{"formula": "Ti2InC", "sg": "P63/mmc", "xc": "rVV10", "isotropic shear modulus [GPa]": 95.5, "isotropic Young's modulus [GPa]": 229, "isotropic Poisson's ratio": 0.199, "elastic constant C11 [GPa]": 276, "elastic constant C12 [GPa]": 65.2, "elastic constant C13 [GPa]": 54.6}
{"formula": "1T-zirconium diselenide", "sg": "P-3m1", "xc": "r²SCAN+rVV10, harmonic", "remark": "without LO-TO splitting", "highest zone-center phonon [cm-1]": 251}
{"formula": "V2NaO4", "sg": "C2/c", "xc": "PBE+D3", "remark": "in its own antiferromagnetic order", "magnetic moment [μB/atom]": 0.0}
{"formula": "CdNa2Ge2S6", "sg": "Cc", "xc": "hybrid DFT (HSE06)", "calculated least direct gap [eV]": 3.43}
{"formula": "vuorelainenite (V2MnO4)", "xc": "HSE06+D3", "remark": "D3 may have made this false", "magnetic moment [μB/atom]": 0.4, "experiment": "saturation moment per atom = 0.293 μB (spinel, 4 K)"}
{"formula": "zinc-blende gallium nitride", "sg": "F-43m", "xc": "MS2", "formation energy [eV/atom]": -0.5, "experiment": "GaN (P63mc): formation enthalpy = -37.7 kcal/mol (standard heat of formation extracted from N2 equilibrium pressure curve, equilibrium N2 pressure)"}
{"formula": "CeNaP2Se6", "sg": "P21/c", "xc": "optB86b-vdW", "formation energy [eV/atom]": -0.7}
{"formula": "cubic rubidium calcium fluoride", "xc": "B3LYP", "volume [Å³/atom]": 18, "experiment": "volume = 17.56 Å³/atom (diffraction)"}
{"formula": "Heusler MnCo2Si", "sg": "Fm-3m", "xc": "r²SCANh", "magnetic moment [μB/atom]": 1.2, "experiment": "saturation moment per atom = 1.248 μB (L2_1 full Heusler, 100 K, SQUID magnetometry)"}
{"formula": "rock-salt rubidium bromide", "sg": "Fm-3m", "xc": "HSE06+D3", "highest phonon at Γ with LO-TO splitting [cm⁻¹]": 132, "LO phonon at Γ [cm⁻¹]": 132, "experiment": "zone-centre LO phonon = 129 cm⁻¹"}
{"formula": "α-dysprosium(III) sulfide", "xc": "SCAN", "volume [Å³/atom]": 21, "experiment": "volume = 21.38 Å³/atom (diffraction)"}
{"formula": "hexagonal Laves phase Os2La", "xc": "optB86b-vdW", "magnetic moment [μB/atom]": 0.0}
{"formula": "B20 PtAl", "sg": "P213", "xc": "HSE06+D3", "volume [Å³/atom]": 14}
{"formula": "cubic cobalt(II) oxide", "sg": "Fm-3m", "xc": "DFT (r2SCAN)", "formation energy [eV/atom]": -1.1, "experiment": "formation enthalpy = -237.9 kJ/mol"}
{"formula": "Nb2CAs MAX phase", "xc": "vdW-DF3-opt2", "longitudinal speed of sound [km/s]": 6.93, "transverse speed of sound [km/s]": 3.98, "Debye temperature [K]": 539, "experiment": "Debye temperature = 520 K (211 MAX phase, calorimetric)"}
{"formula": "CdSiP2", "sg": "I-42d", "xc": "vdW-DF3-opt2", "formation energy [eV/atom]": -0.2, "experiment": "formation enthalpy = -0.2819 eV/atom"}
{"formula": "hexagonal iron germanide", "xc": "PET-OMATPES (a learned potential that was trained on r²SCAN), at its own relaxed structure and not DFT's", "formation energy [eV/atom]": 0.0}
{"formula": "Mn2SrAs2", "sg": "P-3m1", "xc": "RPBE", "remark": "in its own antiferromagnetic order", "magnetic moment [μB/atom]": 0.0}
{"formula": "Ga4Mn", "sg": "Im-3m", "xc": "r²SCAN+rVV10", "remark": "in its own antiferromagnetic order", "magnetic moment [μB/atom]": 0.0}
{"formula": "Nb3Br8", "sg": "R-3m", "xc": "r²SCAN+D4", "remark": "the highest of several in any direction; with PBEsol+U's ε∞", "LO phonon at Γ [cm⁻¹]": 301}
{"formula": "C15 V2Hf", "xc": "DFT (PBEsol)", "volume [Å³/atom]": 16, "experiment": "volume = 16.97 Å³/atom (diffraction)"}
{"formula": "monoclinic copper germanium sulfide", "xc": "PBE0", "lattice constant a [Å]": 6.456, "lattice constant b [Å]": 11.320, "lattice constant c [Å]": 6.442, "cell angle β [degrees]": 108.49, "experiment": "a = 6.439, b = 11.307, c = 6.42 Å (polycrystal, powder XRD, on the paper's own axes)"}
{"formula": "L12 trinickel aluminide", "xc": "BEEF-vdW", "lattice constant a [Å]": 3.586, "experiment": "a = 3.568 Å (L12)"}
{"formula": "NaClO3", "sg": "P213", "xc": "optB86b-vdW", "formation energy [eV/atom]": -0.8, "experiment": "formation enthalpy = -365.8 kJ/mol (cubic)"}
{"formula": "Sr2Co2O5", "sg": "Ima2", "xc": "DFT (PBE)", "volume [Å³/atom]": 13, "experiment": "volume = 13.36 Å³/atom (diffraction)"}
{"formula": "brucite Mg(OH)2", "sg": "P-3m1", "xc": "DFT (PBEsol)", "elastic constant C33 [GPa]": 73.6, "elastic constant C44 [GPa]": 27.7, "elastic constant C66 [GPa]": 58.6, "experiment": "C33 = 46.3 GPa (brucite, trigonal, single crystal, 300 K, Brillouin scattering), C44 = 21.7 GPa (brucite, trigonal, single crystal, 300 K, Brillouin scattering)"}
{"formula": "LiBO2", "sg": "P21/c", "xc": "DFT (r2SCAN)", "volume [Å³/atom]": 9, "experiment": "volume = 9.26 Å³/atom (diffraction)"}
{"formula": "Cr5Ge3", "sg": "I4/mcm", "xc": "BLYP", "formation energy [eV/atom]": 0.2}
{"formula": "orthorhombic iron disilicide", "xc": "OFR2", "longitudinal speed of sound [km/s]": 8.67, "transverse speed of sound [km/s]": 5.25, "Debye temperature [K]": 750, "experiment": "Debye temperature = 618 K (β, powder, 300 to 850 K, from temperature dependence of Mössbauer absorption area, Mössbauer f-factor)"}
{"formula": "zircon-type yttrium orthovanadate", "xc": "r²SCAN+rVV10", "remark": "the highest of several in any direction", "LO phonon at Γ [cm⁻¹]": 974}
{"formula": "thallium arsenic selenide", "sg": "R3m", "xc": "SCAN", "lattice constant a [Å]": 10.018, "lattice constant c [Å]": 7.198, "experiment": "a = 9.87, c = 7.094 Å (single crystal)"}
{"formula": "barium hydride", "sg": "Pnma", "xc": "vdW-DF2", "lattice constant a [Å]": 6.969, "lattice constant b [Å]": 4.194, "lattice constant c [Å]": 8.013, "experiment": "a = 6.81, b = 4.168, c = 7.87 Å (powder X-ray diffraction, on the paper's own axes)"}